Computed values

fcc Ti by CHGNet 0.3.0 (machine-learned potential) -> volume 17.4 Å³ per atom [experiment: Ti (P63/mmc): volume 17.64 Å³/atom (diffraction)]
K3AuSi3Ge (#31) by r²SCAN -> volume 29.5 Å³ per atom
tetragonal BiOI by rev-vdW-DF2 -> volume 24.7 Å³ per atom [experiment: volume 24.34 Å³/atom (295 K, diffraction)]
FeB-type ZrGe by PET-OMat-S (machine-learned potential) -> volume 19.1 Å³ per atom
β-tin-type InSb by CHGNet 0.3.0 (machine-learned potential) -> volume 28.6 Å³ per atom [experiment: InSb (F-43m): volume 34.12 Å³/atom (diffraction)]
RbLaSn2O6 (#123) by SevenNet-0 (machine-learned potential) -> volume 14.0 Å³ per atom
ordered Al0.125Ga0.875As0.5Sb0.5 (#6) by AM05 -> volume 26.2 Å³ per atom
InGa5P3As3 (Pm) by PET-OMat-S (machine-learned potential) -> volume 23.2 Å³ per atom
beta-HgS (F-43m) by RPBE+D3 -> volume 26.3 Å³ per atom [experiment: volume 25.05 Å³/atom (diffraction)]
In3GaAl2As2Sb4 (#8) by GGA-PBE -> volume 30.9 Å³ per atom
Ge2As2O (#36) by GGA-PBE -> volume 22.8 Å³ per atom
V3S4 (#176) by GGA-PBEsol -> volume 15.8 Å³ per atom [experiment: volume 16.89 Å³/atom (100 K, diffraction)]
ordered Si0.375Ge0.625 (#215) by LDA -> volume 20.9 Å³ per atom
ScCdInO4 (R3m) by SevenNet-l3i5+D3(BJ) (machine-learned potential) -> volume 14.0 Å³ per atom
ordered Ge0.5Si0.5O2 (#65) by GGA-PBEsol -> volume 8.6 Å³ per atom
ordered Hf0.125Zr0.875O2 (#1) by GGA-PBEsol -> volume 11.6 Å³ per atom
ordered Ga0.6Al0.4P (#8) by GGA-PBE -> volume 20.9 Å³ per atom
ZnTe by GGA-PBEsol -> volume 27.7 Å³ per atom [experiment: volume 28.22 Å³/atom (diffraction)]
double perovskite Ba2CaMoO6 by GGA-PBE -> volume 15.1 Å³ per atom [experiment: volume 14.71 Å³/atom (diffraction)]
CaAg3 (#221) by PW91 -> volume 21.1 Å³ per atom
ordered In0.5Ga0.5Se (#156) by PET-OMat-S+D3(BJ) (machine-learned potential) -> volume 26.9 Å³ per atom
Zn6STe5 (P1) by MACE-MPA-0 (machine-learned potential) -> volume 28.1 Å³ per atom
ZrPtSi2 (#26) by GGA-PBEsol -> volume 16.2 Å³ per atom
RbKSe3 (#8) by GGA-PBEsol -> volume 30.6 Å³ per atom